Computed values

Compound; Space group; System; Method; Remark; Result; measured
PdNiAuZn; No. 216; -; PET-OMat-S (machine-learned potential); -; lowest optical phonon at the zone centre (negative if imaginary) 113.9 cm⁻¹; -
Pt3IrGeSi3; No. 6; -; MACE-MPA-0 (machine-learned potential); without LO-TO splitting; highest zone-center phonon frequency 382 cm-1; -
rhombohedral Sb; R-3m; -; PW91; -; volume 31.9 Å³/atom; volume 29.99 Å³/atom (78 K, diffraction)
SrCaVO4; No. 107; [001] axis strained uniaxially by -1.6%; SevenNet-0 (machine-learned potential); -; volume 13.0 Å³/atom; -
ordered Al0.5Ga0.5N; No. 123; -; DFT-PBEsol; -; volume 8.9 Å³/atom; -
BiSbO4; No. 65; under 12 GPa; DFT-PBE; -; "longest distance from O to its first shell of neighbours 2.066 Å; change in volume -7.137 %"; -
Ni3Co4; No. 139; -; SCAN; doubtful: it includes the strain energy of another functional's geometry; formation energy -0.02 eV/atom; -
NaBiO2; No. 12; -; MACE-MPA-0 (machine-learned potential); -; volume 17.9 Å³/atom; NaBiO2 (C2/c): volume 15.60 Å³/atom (diffraction)